Computed values

SevenNet-l3i5 (machine-learned potential) run on CsK₃Te₂Cl₈I₄ in P-4m2 finished: cell volume per atom = 37 Å³ per atom
r²SCAN run on InBSb₂ (11-20) surface in P3m1, 8.1 Å film finished: EA = 4.2 eV
r²SCAN run on ErNiC₂ in Amm2 finished: magnetic moment = 0.7 Bohr magnetons per atom
r²SCAN run on ZrSnGeSiO8 in P1 (remark: doubtful: it includes the strain energy of another functional's geometry) finished: formation energy from the elements = -2.4 eV per atom
r2SCAN+SOC run on HfCu4Al in F-43m finished: D(E) averaged from about 0.4 eV below to about 0.4 eV above E_F = 0.418 states/eV per atom
r²SCAN run on SrAu₄In in F-43m, K on the Sr site, 12.5% K finished: D(E) averaged from about 0.4 eV below to about 0.4 eV above E_F = 0.481 states/eV per atom
r²SCAN run on CuAu-ordered copper indium sulfide in P-4m2, Mn on the Cu site, 1 in 8 finished: substitution energy E_sub = -0.1 eV
r²SCAN run on CsCl-type TiRu, La on the Ti site, 25% La finished: cell parameter a = 3.193 Å, mean distance between the dopant and its 8 nearest neighbours = 2.766 Å, relative change in volume per atom = 12.93 %
PBEsol run on CoPd₃ (110) surface in P4/mmm, 7.6 Å film finished: surface energy = 2.0 J m⁻²
LDA run on tiemannite (mercuric selenide) finished: cell volume per atom = 28 Å³ per atom; vs lab value: volume 28.15 Å³/atom (diffraction)
PBEsol run on Sr₅CaZn₆ in C2/m, Hf on the Sr site (site 3 of 3), 1 in 15 finished: D(E) averaged from about 0.4 eV below to about 0.4 eV above E_F = 0.708 states/eV per atom
LDA run on Mg2GeO4 in Pbam, (110) surface, 8.9 Å film finished: valence band maximum below the vacuum level = 5.3 eV
PET-MAD-S 1.6 (machine-learned potential) run on ScAlN₂ (101) surface in P4/nmm, 11.5 Å film finished: surface energy = 3.0 J m⁻²
HSEsol run on Ta₂MoMn (110) surface in P4/mmm, 4.4 Å film finished: WF = 4.7 eV
r²SCAN run on MgYSn2 in P4/mmm, Li substituting for Mg, 1 in 8 finished: substitution energy E_sub = -0.4 eV
BEEF-vdW run on LaNi4Si in Cmmm finished: D(E) averaged from about 0.4 eV below to about 0.4 eV above E_F = 0.610 states/eV per atom
HSE06 run on YTaN₂O in Pmc2₁, neutral vacant N site (site 1 of 2), 40-atom cell, from the pure elements (remark: doubtful: it includes the strain energy of another functional's geometry) finished: E_form = 3.6 eV
r²SCAN run on Ru₃Ir₂NiAl₂, film with its surfaces parallel to the (110) planes, about 8 Å thick (on the ordered crystal's own axes), with Ga for the outermost Al finished: D(E) averaged from about 0.2 eV below to about 0.2 eV above E_F = 0.987 states/eV per atom
LDA run on Ni₂CuAl₄ in C2/m, Pd on the Ni site (site 2 of 2), 12.5% Pd finished: D(E) averaged from about 0.4 eV below to about 0.4 eV above E_F = 0.300 states/eV per atom
r2SCAN+SOC run on Sc₂Al₃Ge₂ (100) surface in C2/m, 14.4 Å film finished: D(E) averaged from about 0.2 eV below to about 0.2 eV above E_F = 0.388 states/eV per atom
r²SCAN run on ScPdNi₂ in P4/mmm finished: D(E) averaged from about 0.4 eV below to about 0.4 eV above E_F = 0.617 states/eV per atom, spin polarisation near the Fermi level = -59.06 %, maximum spin magnetic moment on a single atom = 0.374 μB
r2SCAN-L run on SrRh₂ (10-10) surface in P6₃/mmc, 14.0 Å film (remark: doubtful: it includes the strain energy of another functional's geometry) finished: surface energy = 1.0 J m⁻²
HSE06 run on Sr₂Au₄AgSn₃ in P-4m2, neutral vacant Au site (site 1 of 3), 30-atom cell finished: D(E) averaged from about 0.4 eV below to about 0.4 eV above E_F = 0.341 states/eV per atom
PBEsol run on CdHfF₆ (001) surface in Fm-3m, 8.4 Å film finished: theoretical E_g = 5.3 eV
PBEsol run on Pt₂Si₃ in P6₃/mmc, Ni on the Si site (4-fold site), 1 in 18 finished: D(E) averaged from about 0.4 eV below to about 0.4 eV above E_F = 0.309 states/eV per atom
HSE06 run on CuGaOS in P21/c finished: theoretical E_g = 1.2 eV
PBEsol run on kesterite copper zinc silicon sulfide in I-4 finished: cell volume per atom = 18 Å³ per atom; vs lab value: Cu2ZnSiS4 (Pmn21): volume 18.26 Å³/atom (296 K, diffraction)
HSE06 run on UCuGe in P-6m2, (11-20) surface, 6.1 Å film finished: D(E) averaged from about 0.2 eV below to about 0.2 eV above E_F = 0.324 states/eV per atom, spin polarisation near the Fermi level = -2.11 %, maximum spin magnetic moment on a single atom = 2.614 μB
OFR2 run on RbMgAuTe₂ in Cmme (remark: doubtful) finished: directionally averaged hole effective mass (harmonic mean) = 0.683 m_e
PBEsol run on Fe7Co2 in P-3m1, (10-10) surface, 13.7 Å film finished: WF = 4.4 eV
r²SCAN run on TiV4Mo3 in P4/mmm, neutral Ti vacancy, 32-atom cell finished: D(E) averaged from about 0.4 eV below to about 0.4 eV above E_F = 1.164 states/eV per atom
PET-OMat-S (machine-learned potential) run on Na₄In₃RhSe₈ in R-3m finished: formation energy from the elements = -0.8 eV per atom